We ran HSEsol on Mg2Si2Y (P4/mmm) (+1.6% biaxial strain in the (001) plane) (remark: without LO-TO splitting) and found that its top optical phonon is 489 cm-1.

We ran hybrid DFT (HSE06) on KLiRbTe4V (I-4) and found that its calculated smallest direct gap is 1.480 eV and its hole mass (harmonic mean over directions) is 1.688 m_e.

When C40 VSi2 (P6422) is calculated with DFT (r2SCAN), the density is 4.747 g/cm³, the mean distance to the nearest neighbour is 2.472 Å, the lattice constant a is 4.532 Å, the lattice constant c is 6.321 Å and the mean distance from the V site to its 10 nearest neighbours is 2.565 Å. As measured, VSi2 (P6422) has a density of 4.627 g/cm³ (X-ray) and a = 4.573, c = 6.374 Å (C40, single crystal, single-crystal X-ray diffraction).

When Ba3Cl2IP3Sr3 (Cm) (-3.6% biaxial strain in the (001) plane) is calculated with DFT (r2SCAN), the volume is 33 Å³/atom.

We ran r²SCAN+SOC on PbSiSn (P-3m1) (on the lattice of SnGeSi) and found that its calculated band gap is 0.0 eV.

We ran TM on Fe5Si (Cmmm) (remark: doubtful: it includes the strain energy of another functional's geometry) and found that its energy of formation is -0.2 eV/atom.

When AlNiRuTi (F-43m) is calculated with DFT (r2SCAN), the density of states within about 0.2 eV of the Fermi level is 0.720 states/eV per atom, the mean Fermi velocity is 3.359 10⁵ m/s, the Drude plasma energy (mean over directions) is 4.288 eV and the resistivity times mean free path, ρλ (mean over directions) is 9.752 10⁻¹⁶ Ω m².

We ran r²SCAN+rVV10 on CaPb2SnTe4 (P4/mmm) and found that its energy of formation is -0.8 eV/atom.

We ran GFN1-xTB (tight binding) on Cu2HgBrCl2I (P1) (+1.6% biaxial strain in the (001) plane, other dimensions held) and found that its calculated smallest direct gap is 2.129 eV.

When MAX-phase CGeNb2 is calculated with PET-OMAD-S (machine-learned potential), the volume is 14 Å³/atom.

When CsRb5Au2Br4 (C2/m) (-1.5% biaxial strain in the (001) plane, other dimensions held) is calculated with DFT (r2SCAN), the mean distance to the nearest neighbour is 3.413 Å, the shortest distance from Rb to its first shell of neighbours is 3.392 Å and the longest distance from Rb to its first shell of neighbours is 3.483 Å.

When Br (R-3m) is calculated with HSE06+D3 (remark: without LO-TO splitting), the top optical phonon is 326 cm-1. When Br (Cmce) is measured, the highest zone-centre phonon is 301 cm⁻¹ (Raman spectroscopy).

When FeSi-type RuSi (P2_13) is calculated with hybrid DFT (HSE06), the lattice constant a is 4.684 Å, the density is 8.350 g/cm³, the mean distance to the nearest neighbour is 2.362 Å, the shortest distance from Ru to its first shell of neighbours is 2.362 Å and the longest distance from Ru to its first shell of neighbours is 2.869 Å. In the lab, it shows a = 4.73 Å (FeSi type (B20)) and a density of 8.25 g/cm³ (FeSi type).

We ran DFT-PBEsol on BaNb2O6 (C2/m) (-1.6% uniaxial strain along [001]) and found that its energy relative to the unstrained cell is 1.629 meV/atom and its uniaxial stress, positive in tension is -2.153 GPa.

When BiLuO8PY (I-4m2) is calculated with DFT-PBEsol (remark: doubtful: the cell is unstable against strain in DFT), the elastic constant C11 is 205.2 GPa, the elastic constant C12 is 68.39 GPa, the elastic constant C13 is 92.71 GPa, the elastic constant C33 is 291.2 GPa and the elastic constant C44 is -8.32 GPa.

When CsK2F3 (P-3m1) is calculated with PET-MAD-S 1.6+D3(BJ) (machine-learned potential), the energy of formation is -3.0 eV/atom.

When CoFe2 (P-3m1) (-3% biaxial strain in the (0001) plane) is calculated with r²SCAN+rVV10, the density of states within about 0.2 eV of the Fermi level is 0.297 states/eV per atom, the spin polarisation near the Fermi level is -18.77 % and the largest spin moment on one atom is 2.929 μB.

When GeC (P-6m2) (-1% biaxial strain in the (0001) plane) is calculated with CHGNet 0.3.0 (machine-learned potential), the lowest optical phonon at the zone centre (negative if imaginary) is 59.42 cm⁻¹.

When C4Cr2SiZr (P3m1) is calculated with TPSS, the volume is 12 Å³/atom.

When CrCuO6Sc2 (C2/m) is calculated with SOGGA (remark: doubtful), the energy of formation is -2.4 eV/atom.

We ran DFT-PBEsol on AsLa2O2SbZn2 (P4mm) (remark: doubtful: the gap is so narrow that the bands may be crossed or inverted) and found that its calculated band gap is 0.1 eV.

When Pb3Sn3Se2Te4 (C2/m) (-1.5% biaxial strain in the (010) plane) is calculated with DFT-PBEsol (remark: doubtful: differences from other cells or methods may come from unequal k-meshes, smearings or other settings; without LO-TO splitting), the top optical phonon is 126 cm-1.

We ran DFT-PBEsol on Br2Cl4Fr2NaSc (I4/mmm) (on the lattice of Fr2AgScBr2Cl4) (remark: without LO-TO splitting) and found that its top optical phonon is 295 cm-1.

When C4HfNb2Ta (P2/m) is calculated with vdW-DF, the volume is 12 Å³/atom.